Simulation summary

formula, symmetry, case, functional, K0 [GPa], experiment
Cu2SiO3, No. 36, -, PET-OMAD-S (machine-learned potential), 61, -
Ta2MoB6, R-3m, -, DFT-PBEsol, 317, -
Na4MgZn3As4, I-42m, -, DFT (LDA), 45, -
PtRuTiSi2, No. 119, -, DFT (r2SCAN), 199, -
hexagonal NiSb, -, -, AM05, 129, -
cubic BAs, No. 216, uniaxial strain ε = +1.5% along [111], DFT-PBEsol, 134, "unstrained BAs (zinc blende, F-43m): bulk modulus = 148 GPa"
Al2MgSe4 spinel, -, -, PET-MAD-S 1.6 (machine-learned potential), 70, -
KNa3Cl4, Pm-3m, -, DFT-PBEsol, 23, -